DFT results

LaPtInSi₂ (space group No. 25) by DFT-LDA => density of states at the Fermi level 0.382 states/eV per atom
YScSi2O7 (space group C2) by MACE-MPA-0 (machine-learned potential) => volume 13 Å³ per atom
ZnNi₂O₄ (space group No. 227), ferromagnetic by GGA-PBE => density of states within about 0.4 eV of the Fermi level 0.519 states/eV per atom, spin polarisation near the Fermi level 88.97 %, largest spin moment on one atom 0.786 μB
ThSbTe (space group No. 129) by SevenNet-0 (machine-learned potential) => volume 30 Å³ per atom
KCaWNbO₆ (space group No. 216), 5 GPa by GGA-PBE => volume 12 Å³ per atom
Sb₂GaP₂As (space group No. 8), lattice parameters set to In₂GaP₂As values by GGA-PBE => mean distance to the nearest neighbour 2.510 Å, mean distance from the Sb site to its 4 nearest neighbours 2.780 Å
full-Heusler TiRu₂Al by GGA-PBE => density of states within about 0.2 eV of the Fermi level 0.906 states/eV per atom, mean Fermi velocity 3.296 10⁵ m/s
Gd2LaCo2 (space group R-3) by PBE+U => formation energy -0.1 eV per atom
rock-salt columbium carbide by GGA-PBEsol => density of states within about 0.2 eV of the Fermi level 0.360 states/eV per atom, mean Fermi velocity 8.202 10⁵ m/s
GeSb₂S₄ (space group No. 160) by rev-vdW-DF2 => energy relative to the I-4m2 structure -48.64 meV/atom
VNiSi (space group No. 216), +4.5% equibiaxial strain in (111), other strain components zero by GGA-PBEsol => density of states within about 0.2 eV of the Fermi level 1.381 states/eV per atom, mean Fermi velocity 1.217 10⁵ m/s, spin polarisation near the Fermi level 86.97 %, largest spin moment on one atom 0.782 μB, mean in-plane stress, positive in tension 15.62 GPa
H4FePtO4 (space group P2/m) by optB86b-vdW => magnetic moment 0.2 μB per atom
corundum-type gallium sesquioxide, ε_biax = +1% in the (0001) plane by HSE06@PBE => theoretical band gap 3.8 eV; vs experiment: unstrained Ga2O3 (α, corundum, R-3c): band gap = 5.1 eV
Cs₂HfCl₃I₃ (space group No. 160) by PW91 => hole mass (harmonic mean over directions) 0.885 m_e
ordered Ru₂Sb₀.₅P₀.₅ (space group No. 99), lattice parameters set to Ru₄AsP values by r2SCAN meta-GGA => mean distance to the nearest neighbour 2.306 Å, mean distance from the Sb site to its 9 nearest neighbours 2.638 Å
rutile zinc(II) fluoride, 2.5 GPa by GGA-PBEsol => volume 11 Å³ per atom; vs experiment: ZnF2 (P42/mnm) at ambient pressure: volume = 11.55 Å³/atom (diffraction)
LaYTi₂S₆ (space group No. 225) by GGA-PBEsol => density of states within about 0.2 eV of the Fermi level 0.412 states/eV per atom
K2NiF4-type Sr₂ZrO₄, -2.4% uniaxial strain parallel to [001] by DFT-LDA => theoretical smallest direct gap 3.016 eV
Fe3Si (space group Pm-3m) by GGA-PBEsol => volume 11 Å³ per atom; vs experiment: Fe3Si (Fm-3m): volume = 11.34 Å³/atom (diffraction)
Ba₂SrWO₆ (space group No. 148), -0.5% uniaxial strain parallel to [0001] by r2SCAN meta-GGA => lattice constant a 6.147 Å, lattice constant c 14.56 Å, density 6.713 g/cm³, mean distance to the nearest neighbour 2.138 Å, shortest distance from Ba to its first shell of neighbours 2.700 Å, longest distance from Ba to its first shell of neighbours 3.134 Å
ordered ZrS₁.₅Se₀.₅, sheet, lattice parameters set to Sn₂S₃Se values by GGA-PBEsol => hole mass (harmonic mean over directions) 0.214 m_e
ordered Ba₀.₅Sr₀.₅TiO₃ (space group No. 123), ε_biax = +1.2% in the (110) plane by DFT-LDA (remark: doubtful) => hole mass (harmonic mean over directions) 1.126 m_e
ZrNbN₂ (space group No. 123), ε_biax = -3.6% in the (110) plane by SevenNet-l3i5 (machine-learned potential) (remark: without LO-TO splitting) => highest zone-center phonon 587 cm⁻¹
GaIn2SbAs2 (space group I-4m2) by GGA-PBE => formation energy -0.2 eV per atom
Pr8MnFe3 (space group P63mc) by GGA-PBE => volume 27 Å³ per atom
VF2Cl (space group P4/mmm), +1% biaxial strain in the (110) plane by GGA-PBE => magnetic moment 0.5 μB per atom
cubic strontium nickel tungstate (space group No. 225) by MS2 (remark: doubtful: it includes the strain energy of another functional's geometry) => formation energy -2.4 eV per atom
rock-salt hafnium(III) nitride (space group No. 225) by r2SCAN meta-GGA => volume 11 Å³ per atom; vs experiment: volume = 11.53 Å³/atom (diffraction)
ordered W₀.₅Mo₀.₅S₂, sheet by GGA-PBEsol => mean in-plane Young's modulus of the sheet 140.5 N/m
ordered W₀.₇₅Mo₀.₂₅N (space group No. 156) by WC => density of states within about 0.2 eV of the Fermi level 0.658 states/eV per atom
ordered Si₀.₅Ge₀.₅ (space group No. 6), -1% uniaxial strain parallel to [001] by HSEsol => theoretical band gap 0.8 eV; vs experiment: Si0.5Ge0.5 (alloy, amorphous): optical gap = 1.43 eV (film, hydrogenated a-Si,Ge:H, about 50 at.% Ge, magnetron sputtered, Tauc plot)
CaSrZr2O6 (space group P4/mmm) by GGA-PBEsol => formation energy -3.3 eV per atom